| formula | space group | case | observed | method | remark | result |
|---|---|---|---|---|---|---|
| Pb4S2SeTe | Pmm2 | I_Te, substitution level 1/4 | - | PET-OMat-S (machine-learned potential) | - | substitution energy E_sub -0.07 eV |
| Ti2ZnN MAX phase | - | - | - | r2SCAN | - | electronic density of states near the Fermi level (within about 0.2 eV) 0.489 states/eV per atom |
| YAgS2 | P3m1 | - | - | LDA | - | direction-averaged hole mass m_h (harmonic mean) 0.530 m_e |
| ZrCrGe | P-62m | - | - | PET-OMat-S (machine-learned potential) | without LO-TO splitting | top zone-centre optical mode 285 cm⁻¹ |
| Mn3C2 | R-3c | - | - | PET-OMat-S (machine-learned potential) | - | ΔH_f -0.09 eV per atom |
| V2Pt2S3Se5 | P1 | - | - | r²SCAN+rVV10 | - | maximum spin magnetic moment on a single atom 1.189 μB |
| CoGeTe | Pbca | - | a = 6.193, b = 6.233, c = 11.129 Å (cell quoted from ICSD 419780, on the paper's own axes) | r2SCAN | - | a 6.168 Å; unit cell dimension b 6.210 Å; unit-cell parameter c 11.13 Å |
| Ca6O5F | C2/m | (010) surface, 15.2 Å film | - | r2SCAN | - | average nearest-neighbor distance 2.296 Å; film thickness (nucleus to nucleus) 14.31 Å; shortest nearest-neighbor distance 2.170 Å |
| orthorhombic CaZrO3 | - | - | - | HSE06 | - | computed widest DOS gap near the Fermi level E_F 5.673 eV; computed energy separation between the highest filled and lowest empty states 5.673 eV |
| Hf4VS8Se2 | Cm | sheet, 1L nanosheet | - | HISS | doubtful: the reference from which the result counts may be unsound | electron affinity 5.58 eV |
| V4Al5 | I4/mmm | (001) surface, 7.1 Å film | - | rev-vdW-DF2 | doubtful: it includes the strain energy of another functional's geometry | surface energy 1.87 J/m^2 |
| Fe6PtPdNi2 | P4mm | - | - | MACE-MPA-0 (machine-learned potential) | - | ΔH_f -0.03 eV per atom |